AlB2-type hafnium diboride; AM05; orientation-averaged shear modulus G 259 GPa; Young's modulus (isotropic average) 587 GPa; Poisson's ratio of a randomly oriented polycrystal 0.135; elastic stiffness coefficient c11 630 GPa; elastic stiffness coefficient c12 68.0 GPa; elastic stiffness coefficient c13 136 GPa [expt.: shear modulus = 223 GPa (ceramic), Young's modulus = 480 GPa (hexagonal), Poisson's ratio = 0.12 (polycrystal)]
BeTe (F-43m), on the r2SCAN structure; G₀W₀@PBE; calculated band gap 3.08 eV [expt.: band gap = 2.8 eV (indirect)]